{"compound": "bcc tantalum metal", "system": "molybdenum on a lattice site, 1-in-32 replacement", "method": "PBEsol", "lattice constant a [Å]": 3.277, "mean distance from the doped site to its 8 nearest neighbours [Å]": 2.788, "change in volume per atom [%]": -0.472}
{"compound": "ordered Sc₀.₅In₀.₅N", "space_group": "P2/m", "system": "substitutional sulfur on the nitrogen site (site 3 of 4), 1-in-12 replacement", "method": "r²SCAN", "lattice constant a [Å]": 5.712, "lattice constant b [Å]": 3.301, "lattice constant c [Å]": 8.083, "mean distance from the doped site to its 6 nearest neighbours [Å]": 2.500, "change in volume per atom [%]": 5.082}
{"compound": "ScYO3", "space_group": "Cm", "method": "r²SCAN", "energy of formation [eV/atom]": -3.73}
{"compound": "In₃GaAlSb₅", "space_group": "R3m", "system": "substitutional hafnium on the indium site (site 2 of 3), 1-in-12 replacement", "method": "r²SCAN", "remark": "doubtful", "substitution energy [eV]": 1.07}
{"compound": "CsNC", "space_group": "Amm2", "system": "(010) surface, 17.2 Å film", "method": "PBEsol", "electron affinity [eV]": 1.59}
{"compound": "ScInGa₂Al₄O₁₂", "space_group": "Pm", "method": "PBEsol", "energy of mixing from ScGaAl2O6 and InGaAl2O6 in the Pm structure [meV/atom]": -0.822}
{"compound": "TiSnSe₄", "space_group": "P2/m", "system": "substitutional bismuth on the selenium site (next to 1 Sn and 2 Ti), 1-in-16 replacement", "method": "r2SCAN+D3(BJ)", "density of states within about 0.4 eV of the Fermi level [states/eV per atom]": 0.249}
{"compound": "TiTaSi4", "space_group": "P21/m", "system": "(010) surface, 5.4 Å film", "method": "LDA", "work function [eV]": 4.58}
{"compound": "Mn₂Sb (dimanganese antimonide)", "space_group": "P4/nmm", "system": "(100) surface plane, thickness t = 7.7 Å", "method": "PBEsol", "remark": "not the ground state", "net moment [μB/atom]": 1.84}
{"compound": "wurtzite BeO", "space_group": "P63mc", "system": "(10-10) surface, 9.3 Å film", "lab value": "BeO (P63mc): electron affinity = 1.5 eV", "method": "PBEsol", "electron affinity [eV]": 1.39}
{"compound": "In₆P₅Sb", "space_group": "Pm", "method": "PBE+D3(BJ)", "theoretical gap between filled and empty levels [eV]": 0.000}
{"compound": "MgTe", "space_group": "F-43m", "system": "neutral Cu interstitial, 32-atom cell, Mg-rich", "method": "PET-OMat-S (machine-learned potential)", "defect formation energy [eV]": 1.53}
{"compound": "Cd₄Se₂STe", "space_group": "Amm2", "method": "PET-OMat-S (machine-learned potential)", "energy of formation [eV/atom]": -0.57}
{"compound": "Sb2Se3", "space_group": "Pnma", "system": "sheet, 2 layers", "lab value": "Sb2Se3 (orthorhombic, Pbnm setting, Pnma): ionisation energy = 5.13 eV ((100) face, XPS valence band edge and secondary electron cut-off)", "method": "HSE06@PBE", "ionization energy [eV]": 5.24}
{"compound": "NaSrAs", "space_group": "P6̄2m", "system": "(101̄0) surface plane, thickness t = 20.2 Å", "method": "PBE0@PBE", "ionization energy [eV]": 3.58}
{"compound": "Sb₂Te₃ (antimony(III) telluride)", "space_group": "Pnma", "system": "sheet, layer count 1", "lab value": "bulk Sb2Te3 (rhombohedral, R-3m): band gap = 0.3 eV", "method": "HSE06@PBE", "remark": "doubtful", "theoretical band gap [eV]": 1.20}